| Crystal | Space group | Case | Method | Remark | V/N [Å3/atom] | expt. |
|---|---|---|---|---|---|---|
| Zn5SeTe4 | Cm | +1% uniaxial strain along [001] | Stillinger-Weber (force field) | - | 27.3 | - |
| Cu2Ag7 | P-31m | at 12 GPa | HSE03 | - | 15.1 | - |
| NiPdBa2Sb2 | P-6m2 | biaxial ε∥ = +1.2%, (0001) plane | DFT (r2SCAN) | - | 29.7 | - |
| Tl2O2ClBr | Pmm2 | - | SCAN+rVV10 | - | 21.9 | - |
| Al5CoNi4 | P4/mmm | - | DFT-PBEsol | - | 11.6 | - |
| AuAg2Sb4 | C2/m | biaxial ε∥ = +1%, (001) plane | DFT-PBEsol | - | 24.4 | - |
| aluminum arsenate (AlAsO4) | C2221 | - | DFT-PBEsol | - | 15.5 | AlAsO4 (P3121): volume 13.61 Å³/atom (173 K, diffraction) |
| CrB-type scandium monosilicide | Cmcm | biaxial ε∥ = +1%, (100) plane | PET-OMAD-S (machine-learned potential) | - | 17.8 | - |
| Al2RhNiRu2 | P4mm | under 5 GPa pressure | DFT (r2SCAN) | - | 12.7 | - |
| magnesium metasilicate post-perovskite | Cmcm | - | r2SCAN+D3(BJ) | - | 8.0 | MgSiO3 (Pbca): volume 10.40 Å³/atom (diffraction) |
| SbS | P-3m1 | biaxial ε∥ = -0.5%, (0001) plane | PET-OMat-S+D3(BJ) (machine-learned potential) | - | 24.9 | - |
| RuIrNi2Al4 | Pmm2 | - | DFT (r2SCAN) | - | 12.6 | - |
| Al2V3C2N3 | R3m | biaxial ε∥ = -3%, (10-10) plane | DFT-PBEsol | - | 8.2 | - |
| NdSiO | C2/m | - | DFT-PBEsol | not the ground state | 18.2 | - |
| AlInTi2 | P4/mmm | biaxial ε∥ = +1.6%, (100) plane | r2SCAN+SOC | - | 17.9 | - |
| SnSi2O6 | C222 | +2.4% biaxial strain in the (001) plane | DFT-PBEsol | - | 16.5 | - |